DFT results

[DFT (PBEsol)] Zn₂Ga₃AlO₈ (space group No. 166): average volume per atom = 10.2 Å³/atom
[GFN1-xTB (tight binding)] In₃PAs₂ (space group No. 44), -1.6% equibiaxial strain in (001): average volume per atom = 27.2 Å³/atom
[r2SCAN meta-GGA] ErAgTe2 (space group P-421m): average volume per atom = 29.5 Å³/atom
[r2SCAN meta-GGA] IrNiCu₂ (space group No. 12), +1% equibiaxial strain in (100): average volume per atom = 12.2 Å³/atom
[rev-vdW-DF2] Zr₃S₄Te₂ (space group No. 156), external pressure of 6 GPa: average volume per atom = 22.0 Å³/atom
[SevenNet-l3i5 (machine-learned potential)] Zr₆IrSe₂ (space group No. 189): average volume per atom = 20.3 Å³/atom
[HSE06 hybrid DFT] LiCuZnHfS₄ (space group No. 16): average volume per atom = 20.7 Å³/atom
[r2SCAN+D3(BJ)] C₆H₉N₃Se₂ (space group No. 4): average volume per atom = 12.9 Å³/atom
[SevenNet-l3i5 (machine-learned potential)] FeSbP (space group Pmn21): average volume per atom = 15.9 Å³/atom
[MACE-MPA-0 (machine-learned potential)] zinc-blende MnTe, +0.75% equibiaxial strain in (111): average volume per atom = 33.3 Å³/atom; vs lab value: unstrained MnTe (P63/mmc): volume = 26.62 Å³/atom (diffraction)
[N12] BaGa2PbO6 (space group R-3): average volume per atom = 15.4 Å³/atom
[r2SCAN meta-GGA] CdCuAs (space group No. 109): average volume per atom = 19.0 Å³/atom
[rMS-RPBEl] AgAl₂Te₄ (space group No. 111): average volume per atom = 32.5 Å³/atom
[r2SCAN meta-GGA] In₄GaAlP₆ (space group No. 8): average volume per atom = 23.8 Å³/atom
[MS-PBEl] rock-salt NbC (space group No. 225): average volume per atom = 11.2 Å³/atom; vs lab value: volume = 11.16 Å³/atom (diffraction)
[rVV10] C₂₀H₂₈Br₂O₄ (space group No. 14): average volume per atom = 9.4 Å³/atom; vs lab value: volume = 9.72 Å³/atom (100 K, diffraction)